With DFT-HSE06, we obtain for rhombohedral Y4PdZn2Al (space group R-3m) a theoretical band gap of 0.00 eV.
With DFT-HSE06, we obtain for orthorhombic Rb3InI4 (space group Cmmm) a unit-cell edge length a of 10.39 Å, a unit-cell parameter b of 14.69 Å and a unit-cell edge length c of 5.199 Å.
Calculations on a neutral Y vacancy (VY) in tetragonal YZrN2 (space group P4/mmm) (32-atom cell, μ_i = μ_i(pure element)) with DFT-PBEsol yield a defect formation enthalpy ΔH_f of 4.96 eV.
Calculations on the (110) surface plane of tetragonal Al2SbBi (space group I-42d) (slab thickness = 17.7 Å) with DFT-HSE06 yield a theoretical band gap of 1.04 eV.
With DFT-r2SCAN, we obtain for Mg3Au2Zn (space group P4/mmm) (remark: doubtful) a N(E) within ~0.4 eV of E_F of 0.253 states/eV per atom.
Calculations on cubic HfTiMoCo (space group F-43m) with MACE-MPA-0 (machine-learned potential) yield an aggregate compressional wave velocity V_P of 4.976 km/s, an aggregate shear-wave velocity V_S of 2.618 km/s and an elastic-constant Debye temperature T_D of 348.4 K.
Calculations on orthorhombic barium monosilicide (space group Pnma) with vdW-DF-cx (remark: doubtful: it includes the strain energy of another functional's geometry) yield a heat of formation of -0.52 eV per atom. Experiment gives BaSi (Cmcm) a formation enthalpy of -100.2 kJ/mol (powder, Knudsen effusion vapour pressures).
With DFT-PBEsol, we obtain for the (11-20) surface plane of rhombohedral MoSiC2 (space group R3m) (slab thickness = 7.7 Å) a N(E) within ~0.2 eV of E_F of 0.461 states/eV per atom.
Calculations on the (10-10) surface plane of hexagonal Zr3CoAl3Sn2 (space group P-62m) (slab thickness = 12.1 Å) with DFT-HSE06 yield a net spin moment of 0.11 Bohr magnetons per atom.
Calculations on Pb substituting for Zn in ZnMoO4 (space group P2/c) (1 in 8) with PET-MAD-S 1.6 (machine-learned potential) yield a substitution energy E_sub of 1.61 eV.
Calculations on an As-for-Ga substitution (AsGa) (4-fold site) in monoclinic gallia (1 of 12 replaced) with GLLB-SC yield a theoretical maximum gap around the Fermi energy of 3.063 eV and a theoretical HOMO-LUMO gap of 3.063 eV. In the lab, undoped Ga2O3 (C2/m) shows a band gap of 4.66 eV.
With DFT-PBEsol, we obtain for hexagonal Pt3Ag (space group P-6m2) a N(E) within ~0.4 eV of E_F of 1.131 states/eV per atom.